Calculated properties

Crystal	Space group	Case	Theory	Remark	Result	experiment
rock-salt hafnium nitride	-	-	RPBE	-	elastic tensor component C33 538 GPa; elastic tensor component C44 110 GPa; elastic tensor component C66 110 GPa	C44 = 150 GPa (295 K, neutron scattering)
YIG (YIG)	-	after r2SCAN+U structural relaxation	CAM-B3LYP	-	computed energy band gap 6.32 eV	band gap = 2.8 eV
L12 YPd3	-	-	B3LYP	-	cell length a 4.168 Å	a = 4.076 Å (ordered Cu3Au type)
rutile zinc fluoride	P4_2/mnm, No. 136	-	rev-vdW-DF2	-	polycrystalline shear modulus G 34.5 GPa; polycrystalline elastic modulus E 93.4 GPa; ν_iso 0.352; elastic tensor component C11 120 GPa; elastic tensor component C12 93.2 GPa; elastic tensor component C13 87.6 GPa	shear modulus = 39.37 GPa (rutile, 296 K, Hill average from single-crystal elastic constants, ultrasonic pulse), Poisson's ratio = 0.334 (rutile, 296 K, Hill average from single-crystal elastic constants, ultrasonic pulse), C11 = 125.5 GPa, C12 = 91.8 GPa, C13 = 83 GPa
U3Si	I4/mcm	-	optB86b-vdW	-	U spin moment 0.00 μB	-
delafossite cuprous chromite	-	-	GGA-PBEsol	in its own antiferromagnetic order	magnetization M 0.00 Bohr magnetons per atom	-
zircon-type yttrium chromate(V)	-	-	revPBE	-	polycrystalline shear modulus G 43.4 GPa; polycrystalline elastic modulus E 116 GPa; ν_iso 0.331; elastic tensor component C11 184 GPa; elastic tensor component C12 48.5 GPa; elastic tensor component C13 79.7 GPa	-
BaSn5	P6/mmm, No. 191	-	r²SCAN+D4	-	cell length a 5.374 Å; lattice constant c 7.178 Å	a = 5.368, c = 7.097 Å (hexagonal, AlB2-derived variant, 300 K, powder x-ray diffraction with Si internal standard)
half-Heusler ZrCoSb	F-43m, No. 216	-	optB88-vdW	-	cell volume per atom 18.9 A^3/atom	-
K3GdF6	P2_1/c, No. 14	-	rVV10	-	cell length a 6.335 Å; unit-cell parameter b 6.621 Å; lattice constant c 10.852 Å; unit-cell angle β 124.03 deg	a = 6.376, b = 6.592 Å (single crystal, single-crystal X-ray diffraction, on the paper's own axes)
ScAu2	I4/mmm, No. 139	-	vdW-DF3-opt2	-	cell volume per atom 18.2 A^3/atom	-
NaSi3BO8	P-1, No. 2	-	r²SCAN	-	elastic tensor component C33 122 GPa; elastic tensor component C44 61.0 GPa; elastic tensor component C66 40.1 GPa	-
ZrTe3O8	Ia-3	-	PBE+D3	-	high-frequency relative permittivity 4.98	-
c-boron nitride	-	-	r²SCAN0	-	polycrystalline shear modulus G 425 GPa; polycrystalline elastic modulus E 950 GPa; ν_iso 0.118; elastic tensor component C11 866 GPa; elastic tensor component C12 189 GPa; elastic tensor component C13 189 GPa	shear modulus = 409 GPa (cubic, isotropic average), Young's modulus = 909 GPa (single crystal), Poisson's ratio = 0.12 (cubic, polycrystal, 298 K), C11 = 820 GPa (cubic, 298 K), C12 = 190 GPa (cubic, 298 K)
CsCl-type thallium chloride	-	using the r2SCAN-rVV10 relaxed structure	CAM-B3LYP	-	computed E_g (direct) 5.36 eV	smallest direct gap = 3.41 eV (CsCl structure, 4.2 K, X6+ to X6-)
chalcopyrite AgInS2	I-42d	-	r²SCAN	-	lattice constant c 11.339 Å	a = 5.828, c = 11.19 Å (chalcopyrite, 298 K, low-temperature form)